DFT results

r²SCAN+U run on vanadium(IV) oxide (space group P21/c) finished: elastic shear modulus = 92.1 GPa, elastic modulus = 239 GPa, Poisson's ratio (μ) = 0.30, mass density = 4.46 g/cm3, modulus of hydrostatic compression = 196 GPa, elastic anisotropy index Aᵁ = 0.19; vs experiment: VO2 (monoclinic M1, P21/c): bulk modulus 194 GPa (single crystal, 300 K, single-crystal XRD equation of state); VO2 (tetragonal, P42/mnm): density 4.65 g/cm³ (theoretical density)
r2SCAN run on VMnPd6 (space group P4/mmm) finished: ΔEf = -0.3 eV per atom